formula & symmetry & functional & volume per atom [Å3/atom] & experimental value \\
\hline
Sr2CoO4 & I4/mmm & r2SCAN & 12.8 & - \\
LaRu$_{2}$Si$_{2}$ & #139 & r2SCAN & 17.9 & - \\
TiGaGe & Cmcm & r2SCAN & 15.8 & - \\
α-Sn$_{2}$P$_{2}$O$_{7}$ & - & r2SCANh & 15.5 & Sn2P2O7 (P-1): volume = 15.19 Å³/atom (293 K, diffraction) \\